## Zr3HfO8 in R-3m, at 5 GPa
PET-OMat-S (machine-learned potential) results
cell volume per atom: 10.9 Å³ per atom

## 21R-SiC in R3m, +3.6% biaxial strain parallel to (0001)
DFT-PBE results
cell volume per atom: 11.2 Å³ per atom
experiment: unstrained SiC (P3m1): volume = 10.33 Å³/atom (diffraction)

## Ag$_2$ClBr in R$\bar{3}$m, +1.5% biaxial strain parallel to (0001)
GFN1-xTB (tight binding) results
cell volume per atom: 23.4 Å³ per atom

## Al$_4$As$_3$Bi in P3m1
PBE+D3 results
cell volume per atom: 25.4 Å³ per atom

## Pt$_2$MoTa in Pmm2
EAM (force field) results
cell volume per atom: 16.3 Å³ per atom

## gamma′-Ni3Al in Pm-3m, at 12 GPa
EAM (force field) results
cell volume per atom: 10.4 Å³ per atom

## Ga$_4$P$_3$As in P3m1
PET-MAD-S 1.6 (machine-learned potential) results
cell volume per atom: 20.9 Å³ per atom

## Pb$_4$SSe$_3$ in R$\bar{3}$m, under uniaxial strain of +2% in the [11$\bar{2}$0] direction
SevenNet-0 (machine-learned potential) results
cell volume per atom: 29.5 Å³ per atom

## C$_3$Si in R3m
DFT-PBE results
cell volume per atom: 8.2 Å³ per atom

## Al$_2$PSb in R3m, at p = 2 GPa
DFT (r2SCAN) results
cell volume per atom: 24.1 Å³ per atom

## CoSc$_3$BC$_3$ in Cm
DFT (LDA) results
cell volume per atom: 10.9 Å³ per atom

## AlGa$_3$N$_4$ in P3m1, -1.2% biaxial strain parallel to (10$\bar{1}$0)
DFT-PBEsol results
cell volume per atom: 11.0 Å³ per atom